{"formula": "La4As2SbBi", "sg": "P2/m, no. 10", "case": "neutral lanthanum monovacancy (next to 3 As, 2 Bi and 1 Sb), 32-atom cell", "xc": "r²SCAN+SOC", "density of states within about 0.4 eV of the Fermi energy [states/eV per atom]": 0.348}
{"formula": "AlCu4Sc", "sg": "F-43m, no. 216", "case": "substitutional zinc impurity at the aluminum site, 1 in 4", "xc": "GAM", "density of states within about 0.4 eV of the Fermi energy [states/eV per atom]": 0.343}
{"formula": "Ti12PtIn3", "sg": "P4/mmm", "xc": "DFT (LDA)", "density of states within about 0.4 eV of the Fermi energy [states/eV per atom]": 1.439}
{"formula": "Zn8Ir4La", "sg": "C2/m, no. 12", "case": "substitutional mercury impurity at the zinc site (next to 4 Ir and 6 Zn), 1 in 16", "xc": "DFT-r2SCAN", "density of states within about 0.4 eV of the Fermi energy [states/eV per atom]": 0.397}
{"formula": "RuBaPF", "sg": "P4/nmm, no. 129", "xc": "OFR2", "remark": "doubtful", "density of states within about 0.4 eV of the Fermi energy [states/eV per atom]": 0.297}
{"formula": "ZrMg3", "sg": "P4/mmm, no. 123", "xc": "optB86b-vdW", "density of states within about 0.4 eV of the Fermi energy [states/eV per atom]": 0.612}
{"formula": "D019 Fe3Sn", "sg": "P63/mmc", "xc": "DFT-HSE06", "density of states within about 0.4 eV of the Fermi energy [states/eV per atom]": 0.344, "degree of spin polarisation around EF [%]": -31.06, "max. atomic spin moment ms [μB]": 3.023, "measured": "ordered moment 2.2 μB (for Fe, saturation magnetisation)"}
{"formula": "Y6Te3Se2", "sg": "C2/m, no. 12", "case": "neutral yttrium monovacancy (next to 3 Se and 3 Te), 33-atom cell", "xc": "DFT-r2SCAN", "density of states within about 0.4 eV of the Fermi energy [states/eV per atom]": 0.596}